HSEsol run on NaGe₃P₃ [Pmc2₁, orthorhombic] finished: calculated band gap = 1.75 eV [experiment: optical gap = 2.06 eV (at an unstated temperature, by diffuse reflectance)]